r²SCAN+SOC run on In₇As₅Sb₂ (Immm) finished: density of states N(E) averaged over approximately E_F ± 0.4 eV = 0.485 states/eV per atom
DD-RSH-CAM run on Ga₂AlN₃ (P4̄m2), neutral Ga vacancy defect (site 3 of 3), 48-atom supercell (remark: doubtful) finished: calculated largest energy gap near the Fermi level = 0.857 eV [measured: Ga2AlN3 (alloy, P63mc): band gap = 4.09 eV (film, photoluminescence peak)]
DFT (PBEsol) run on ScRh₂Ni (P4/mmm), Cu atom occupying a Ni lattice site, 1 in every 8 substituted finished: density of states N(E) averaged over approximately E_F ± 0.4 eV = 1.064 states/eV per atom
GAM run on KZnSb (P-6m2), neutral K vacancy, 24-atom cell, from the pure elements (remark: doubtful) finished: E_form = 1.39 eV
r2SCAN meta-GGA run on ScCoC2, (100) film, about 12 Å thick, with Ir for the outermost Co finished: E_vac − E_F = 4.37 eV
r2SCAN meta-GGA run on BaAu2GeTe4 (I222), Si substituting for Ge, 1 in 4 finished: lattice parameter a = 7.229 Å, b lattice parameter = 8.486 Å, c-axis length = 8.882 Å, ⟨d_NN⟩ (dopant site, 4-fold coordination) = 2.541 Å, change in cell volume per atom = -0.346 %
DFT-LDA run on Sc₅PSe₄ (I4/m) finished: density of states N(E) averaged over approximately E_F ± 0.4 eV = 0.506 states/eV per atom
r²SCAN+rVV10 run on copper(II) tantalate (CuTa₂O₆) (P1̄), (100) facet, 10.9 Å thick (remark: not the ground state) finished: max. atomic spin moment m_s = 0.702 Bohr magnetons